Calculated properties

compound & space group & system & expt. & functional & remark & result \\
\hline
La5Cu4GaAl15 & I4mm & - & - & DFT-r2SCAN & - & volume 20 Å^3/atom \\
ordered CoIn$_{0.5}$Al$_{0.5}$O$_{3}$ & P2$_{1}$2$_{1}$2$_{1}$, #19 & - & - & r2SCAN+U & - & volume 9 Å^3/atom \\
NiC & Cmcm, #63 & - & - & r2SCAN+rVV10 & - & theoretical density 7.13 g/cm³; decomposition energy (negative if stable) 793 meV per atom; E$_{coh}$ 5.52 eV atom⁻¹; D(E$_{F}$) 0.45 per eV per atom \\
CuHg(SeO$_{3}$)$_{2}$ & P2$_{1}$/c, #14 & - & volume = 14.51 Å³/atom (293 K, diffraction) & DFT-r2SCAN & - & volume 15 Å^3/atom \\
Co$_{2}$PdZn$_{2}$ & I4/mmm, #139 & - & - & DFT-PBEsol & - & formation energy per atom -0.2 eV atom⁻¹ \\
beta-BaCu$_{2}$S$_{2}$ & - & - & - & DFT-r2SCAN & - & formation energy per atom -1.1 eV atom⁻¹ \\
TaMnFe$_{3}$Ge & P6$_{3}$mc, #186 & double counting: fixed, kelvin: 600 & - & r2SCAN+DMFT at 600 K with a fixed double counting & - & proportion of states on the magnetic ions at the poorer edge of the DMFT band gap, defined as 0 if the gap is absent or set by a broad band 0.00 % \\
K$_{3}$MoO$_{5}$ & I4/m, #87 & - & - & DD-r2SCANH with spin-orbit coupling & - & computed E$_{gap}$ 5.7 eV \\
Ni$_{2}$MoO$_{4}$ & Fd$\bar{3}$m, #227 & - & - & r2SCAN+U & - & bulk modulus K 190 GPa \\
KGa3Te8Cl12 & R32 & - & - & r2SCAN+rVV10 & - & formation energy per atom -1.0 eV atom⁻¹ \\
YNiCoO$_{4}$ & Pmmn, #59 & - & - & r2SCAN+U & - & net spin moment 0.0 μB per atom \\
Ge$_{3}$As$_{2}$Se$_{3}$ & P1, #1 & - & - & r2SCAN+rVV10 & - & theoretical density 4.87 g/cm³; decomposition energy (negative if stable) 12 meV per atom; E$_{coh}$ 3.50 eV atom⁻¹ \\
ZrOSe & P4/nmm & - & - & DFT-HSE06 & - & computed E$_{gap}$ 2.0 eV \\
CuZr$_{2}$O$_{5}$ & C2, #5 & - & - & DFT-r2SCAN & - & largest local moment 0.66 Bohr magnetons; μ_0M_s 0.03 T; min(E$_{non}$-FM) − E$_{FM}$ -57 meV per magnetic atom \\
Sc3Se3S & C2/m & - & - & r2SCAN+rVV10 & - & formation energy per atom -2.0 eV atom⁻¹ \\
Ca$_{2}$Ru$_{3}$O$_{8}$(1 1 0) slab & C2/m, #12 & - & - & DFT-r2SCAN & - & surface energy per unit area 1.1 J/m^2 \\
HoTi3Sn & I4/mmm & - & - & DFT-r2SCAN & - & formation energy per atom -0.2 eV atom⁻¹ \\
Na$_{10}$CaIn$_{8}$TiS$_{20}$ & P2, #3 & - & - & DFT-HSE06 & - & formation energy per atom -1.1 eV atom⁻¹ \\
PdTiS$_{2}$ & C2/m, #12 & - & - & r2SCAN+rVV10 & the magnetic order is undecided & net spin moment 0.0 μB per atom \\
ZrWB$_{3}$ & Cmcm, #63 & - & - & DFT-r2SCAN & - & volume 11 Å^3/atom \\
ordered Sr$_{0.6}$Ca$_{0.4}$O & P2$_{1}$/m, #11 & - & - & DFT-r2SCAN & - & net spin moment 0.0 μB per atom \\
ScV$_{2}$Re$_{3}$C$_{4}$(10$\bar{1}$1) slab & P6$_{3}$/mmc, #194 & - & - & DFT-r2SCAN & - & surface energy per unit area 2.8 J/m^2 \\
CaRu$_{2}$O$_{5}$ & Pnma, #62 & - & - & DFT-r2SCAN & - & formation energy per atom -1.7 eV atom⁻¹ \\
CuW$_{2}$O$_{6}$ & P$\bar{1}$, #2 & - & - & DFT-r2SCAN & - & volume 13 Å^3/atom \\
LaCo$_{2}$Al & Pmmn, #59 & - & - & DFT-r2SCAN & - & largest local moment 1.67 Bohr magnetons; μ_0M_s 0.47 T; absolute spin polarisation at the Fermi level 2 % \\
Co$_{2}$Pd$_{3}$Zn$_{4}$ & P$\bar{3}$m1, #164 & - & - & DFT-r2SCAN & - & modulus of rigidity (G) 46 GPa; modulus of elasticity 125 GPa \\
LiCa$_{4}$Ni$_{3}$N$_{4}$ & Pccm, #49 & double counting: fixed, bands: r2scan, kelvin: 600 & - & r2SCAN+DMFT at 600 K with a fixed double counting & - & proportion of states on the magnetic ions at the poorer edge of the DMFT band gap, defined as 0 if the gap is absent or set by a broad band 0.00 % \\
MgSn(BO3)2 & R-3 & - & - & DFT-r2SCAN & - & modulus of rigidity (G) 91 GPa; modulus of elasticity 228 GPa \\
CmCo$_{2}$ & I4$_{1}$/amd, #141 & - & - & DFT-r2SCAN & - & theoretical density 12.75 g/cm³; decomposition energy (negative if stable) 12 meV per atom; E$_{coh}$ 4.46 eV atom⁻¹; D(E$_{F}$) 0.61 per eV per atom \\
Mo$_{2}$O$_{5}$ & C2/c, #15 & - & - & PBE0 & - & largest local moment 1.43 Bohr magnetons; μ_0M_s 0.00 T; min(E$_{non}$-FM) − E$_{FM}$ -22 meV per magnetic atom \\
K$_{2}$CoP & Amm2, #38 & - & - & DFT-PBEsol & - & modulus of rigidity (G) 12 GPa; modulus of elasticity 31 GPa \\
Ca$_{4}$MgAgSi$_{2}$ & I4/mcm, #140 & - & - & DFT-r2SCAN & - & bulk modulus K 47 GPa \\